We ran r2SCAN+rVV10 on InSiTe3 (R-3) (remark: without LO-TO splitting) and found that its highest zone-center phonon is 485 cm⁻¹.
When PbLu2S4 (Pnma) is calculated with r²SCAN (remark: without LO-TO splitting), the highest zone-center phonon is 342 cm⁻¹.
When tetragonal GeO2 (germanium(IV) oxide) (I-42d) is calculated with r²SCAN (remark: without LO-TO splitting), the highest zone-center phonon is 937 cm⁻¹. When GeO2 (rutile, P42/mnm) is measured, the highest zone-centre phonon is 870 cm⁻¹ (single crystal, nonpolarized backscattering Raman).
When cubic MgAl2S4 (magnesium thioaluminate) (Fd-3m) is calculated with r²SCAN (remark: without LO-TO splitting), the highest zone-center phonon is 424 cm⁻¹.